formula & space group & case & observed & method & volume [Å³/atom] \\
\hline
2H-tungsten diselenide & No. 194 & - & volume = 20.15 Å³/atom (diffraction) & rev-vdW-DF2 & 20.6 \\
PtZrS$_{4}$ & No. 10 & - & - & r2SCAN+D3(BJ) & 20.6 \\
ZnTe & F-43m & - & volume = 28.22 Å³/atom (diffraction) & r2SCAN+D3(BJ) & 28.1 \\
ZnCd$_{2}$MgTe$_{4}$ & No. 8 & - & - & PET-OMat-S (machine-learned potential) & 34.1 \\
calcite-type iron carbonate & - & +3% uniaxial strain parallel to [1$\bar{1}$00] & unstrained FeCO3 (R-3c): volume = 9.77 Å³/atom (diffraction) & DFT (r2SCAN) & 9.7 \\
Ga$_{2}$AlInO$_{6}$ & No. 146 & +3% uniaxial strain parallel to [1$\bar{1}$00] & - & DFT-PBE & 10.6 \\
CuInO & No. 95 & - & - & DFT-PBEsol & 17.8 \\
Cu2Cd5 & P63/mmc & -0.75% uniaxial strain along [0001] & - & DFT-PBE & 19.0 \\